DFT results

formula & space group & lab value & functional & remark & result \\
\hline
Zr2SeS3 & Pmn21 & - & hybrid DFT (HSE06) & - & calculated minimum vertical gap between the valence and conduction bands 1.58 eV; calculated band gap including spin-orbit coupling 1.46 eV \\
AcAlV₂O₈ & P3̄m1, trigonal & - & hybrid DFT (HSE06) & - & calculated minimum vertical gap between the valence and conduction bands 4.86 eV; calculated band gap including spin-orbit coupling 4.82 eV; calculated smallest direct gap including spin–orbit coupling (SOC) 4.86 eV \\
CsNaLiH₃ & Cmcm, orthorhombic & - & hybrid DFT (HSE06) & - & calculated minimum vertical gap between the valence and conduction bands 4.07 eV; calculated band gap including spin-orbit coupling 3.86 eV \\
SrCoRuO₆ & P312, trigonal & - & hybrid DFT (HSE06) & - & calculated minimum vertical gap between the valence and conduction bands 1.46 eV \\
YCuTe₂ & Pnma, orthorhombic & YCuTe2 (low-temperature trigonal, P-3m1): band gap 0.6 eV (ceramic) & hybrid DFT (HSE06) & - & calculated minimum vertical gap between the valence and conduction bands 1.17 eV; calculated band gap including spin-orbit coupling 0.90 eV; calculated smallest direct gap including spin–orbit coupling (SOC) 0.90 eV \\
K₃ErCl₆ & P2₁/c, monoclinic & - & r²SCAN+rVV10 & 4f levels left out & calculated minimum vertical gap between the valence and conduction bands 5.89 eV \\
C₄H₅N₃ & C2/c, monoclinic & - & hybrid DFT (HSE06) & - & calculated minimum vertical gap between the valence and conduction bands 3.85 eV; calculated band gap including spin-orbit coupling 3.69 eV \\
Ra₂UF₈ & C2/m, monoclinic & - & hybrid DFT (HSE06) & - & calculated minimum vertical gap between the valence and conduction bands 3.61 eV \\
RbPSe3 & P3121 & - & r²SCAN+rVV10 & - & calculated minimum vertical gap between the valence and conduction bands 1.36 eV \\
BaMn₂Se₃ & Cmcm, orthorhombic & - & hybrid DFT (HSE06) & - & calculated minimum vertical gap between the valence and conduction bands 2.15 eV \\
NaLi₂PbF₈ & P2/m, monoclinic & - & hybrid DFT (HSE06) & - & calculated minimum vertical gap between the valence and conduction bands 3.63 eV; calculated band gap including spin-orbit coupling 3.62 eV \\
BaSrCaMoO₆ & F4̄3m, cubic & - & hybrid DFT (HSE06) & - & calculated minimum vertical gap between the valence and conduction bands 3.50 eV; calculated band gap including spin-orbit coupling 3.43 eV \\
Rb2TlGaF6 & Fm-3m & - & hybrid DFT (HSE06) & - & calculated minimum vertical gap between the valence and conduction bands 6.15 eV; calculated band gap including spin-orbit coupling 5.48 eV; calculated smallest direct gap including spin–orbit coupling (SOC) 5.94 eV \\
SbICl₄ & P1, triclinic & - & hybrid DFT (HSE06) & - & calculated minimum vertical gap between the valence and conduction bands 1.74 eV; calculated band gap including spin-orbit coupling 1.74 eV; calculated smallest direct gap including spin–orbit coupling (SOC) 1.76 eV \\
PtGeAs & P2₁/c, monoclinic & - & hybrid DFT (HSE06) & - & calculated minimum vertical gap between the valence and conduction bands 0.53 eV; calculated band gap including spin-orbit coupling 0.21 eV; calculated smallest direct gap including spin–orbit coupling (SOC) 0.54 eV \\
RaNiO2 & Cmcm & - & hybrid DFT (HSE06) & - & calculated minimum vertical gap between the valence and conduction bands 2.67 eV; calculated band gap including spin-orbit coupling 2.67 eV \\
RbPCl₆ & C2/c, monoclinic & - & hybrid DFT (HSE06) & - & calculated minimum vertical gap between the valence and conduction bands 3.32 eV; calculated band gap including spin-orbit coupling 3.32 eV \\
RbNa₂B₆O₁₀Br & Pnma, orthorhombic & - & hybrid DFT (HSE06) & - & calculated minimum vertical gap between the valence and conduction bands 6.39 eV; calculated band gap including spin-orbit coupling 6.25 eV; calculated smallest direct gap including spin–orbit coupling (SOC) 6.25 eV \\
Rb₂TcBr₅F & I4mm, tetragonal & - & hybrid DFT (HSE06) & - & calculated minimum vertical gap between the valence and conduction bands 2.94 eV \\
Ba₂Ge & Pnma, orthorhombic & - & hybrid DFT (HSE06) & - & calculated minimum vertical gap between the valence and conduction bands 0.31 eV; calculated band gap including spin-orbit coupling 0.32 eV; calculated smallest direct gap including spin–orbit coupling (SOC) 0.32 eV \\
Sr2NiIrO6 & Fm-3m & - & hybrid DFT (HSE06) & - & calculated minimum vertical gap between the valence and conduction bands 1.89 eV \\
Na₂InCrSe₄ & P2/m, monoclinic & - & DFT (r2SCAN) & - & calculated minimum vertical gap between the valence and conduction bands 1.48 eV \\
BiInIrO₆ & P3̄1c, trigonal & - & hybrid DFT (HSE06) & - & calculated minimum vertical gap between the valence and conduction bands 0.72 eV \\
NaAm₃Ti₂Sb₂O₁₄ & C2/m, monoclinic & - & DFT (r2SCAN) & - & calculated minimum vertical gap between the valence and conduction bands 0.58 eV; calculated band gap including spin-orbit coupling 0.34 eV \\